DFT results

Sn3Ge2Si3 (space group Cm) / r2SCAN / formation enthalpy: 0.12 eV atom⁻¹
Ca2MgTe3 (calcium magnesium telluride) (space group P-3m1) / evGW0@r²SCAN / calculated energy gap: 3.21 eV
MgCdGe2BiAs3 (space group P1) / HSE06 / harmonic mean of the directional hole effective masses: 0.091 m0
Ba-In compound Ba5In (space group P4/mmm) / HSE12 / calculated energy gap: 0.00 eV
Cu2Ga2Se3S (space group C2) / evGW0@r²SCAN / calculated energy gap: 1.11 eV; vs lab value: CuGaS0.5Se1.5 (alloy, I-42d): band gap = 1.87 eV (experimental value quoted from Samanta)
Fe3Ge (space group Pm-3m), -1.6% biaxial strain in the (001) plane / PBEsol / volume per atom: 11.4 Å^3/atom; vs lab value: unstrained Fe3Ge (P63/mmc): volume = 12.21 Å³/atom (diffraction)
Sc-Pd-Hg-Au compound Sc2Pd2HgAu (space group Amm2) / WC / volume per atom: 17.7 Å^3/atom
CaMg2Ni2 (space group I4/mmm) / PBEsol (remark: without LO-TO splitting) / highest phonon wavenumber at q = 0 (without LO–TO splitting): 316 cm^-1